First-principles data

crystal  space group  method  result  measured
EuGe(BO$_3$)$_2$  R$\bar{3}$, No. 148  r²SCAN  computed minimum direct band gap 0.40 eV  -
KBiSe2  R-3m  HSE06  computed minimum direct band gap 2.10 eV; computed SOC-corrected band gap 1.17 eV; computed E$_g$^dir (with SOC) 1.47 eV  band gap 1.09 eV (powder, diffuse reflectance); KBiSe2 (alloy, Fm-3m): band gap 0.84 eV (diffuse reflectance)